Simulation summary

Task: estimate the r2SCAN+SOC result for an aluminum substitutional on arsenic in hexagonal ordered TaAs0.4P0.6 [P-6m2] (1 in 6) (remark: doubtful: it includes the strain energy of another functional's geometry).
Answer: substitution energy E_sub 2.87 eV

Q: What does hybrid DFT (HSE06) give for tetragonal AgHg2AlS4 [I-42m]?
A: The calculated smallest direct gap is 1.576 eV.

Task: estimate the DFT-PBEsol result for neutral antisite tin on the copper sublattice in tetragonal Ni6AuCu2Sn3 [I4/mmm] (24-atom cell).
Answer: density of electronic states g(E) within roughly 0.4 eV on either side of the Fermi level 0.523 states/eV per atom

Q: What does hybrid DFT (HSE06) give for a sodium substitutional on nickel in rhombohedral Ba3NiO4 [R-3c] (1 in 4)?
A: The calculated electronic gap between occupied and empty levels is 0.610 eV, the net spin magnetisation per cell is 7 μB and the highest spin moment of any atom is 1.775 μB.

Q: What does r2SCANh give for LaBiO4 [P21/c] (remark: doubtful)?
A: The calculated width of the largest electronic gap close to EF is 2.188 eV.

Q: What does hybrid DFT (HSE06) give for neutral antisite astatine on the zinc sublattice in tetragonal ZnAt2 [I-42d] (30-atom cell)?
A: The mean radial shift ⟨Δr⟩ of the defect's first neighbours (negative if inward) is 0.626 angstrom and the maximum host-atom displacement Δr_max is 0.638 angstrom.

Task: estimate the DFT (r2SCAN) result for La4Ir4Zn3Pd [P2/m].
Answer: compression modulus 125 GPa

Q: What does DFT (r2SCAN) give for HfZrSe3 [R-3]?
A: The cell volume per atom is 23.5 Å^3/atom.

Q: What does hybrid DFT (HSE06) give for orthorhombic MgNiO3(0 0 1) [Pnma] (4.9 Å film)?
A: The ionization potential (IP) is 7.12 eV.

Q: What does DFT (r2SCAN) give for thortveitite-type scandium pyrosilicate?
A: The lattice parameter along the a axis is 6.524 angstrom, the b is 8.520 angstrom, the unit-cell parameter c is 4.694 angstrom and the lattice parameter β (conventional cell) is 102.7 °.
As measured, Sc2Si2O7 (C2/m) has a = 6.503, b = 8.498, c = 4.682 Å (structure refinement, on the paper's own axes).

Task: estimate the hybrid DFT (HSE06) result for monoclinic ordered In0.4Al0.6P0.4As0.6(1 0 0) [C2] (13.6 Å film).
Answer: calculated bandgap energy 1.79 eV

Task: estimate the HSE06+BSE result for palmierite-type strontium orthovanadate.
Answer: Eb (lowest direct exciton) 1.956 eV, lowest dipole-allowed exciton energy 3.664 eV and index of refraction at 589 nm (excitons included) 2.008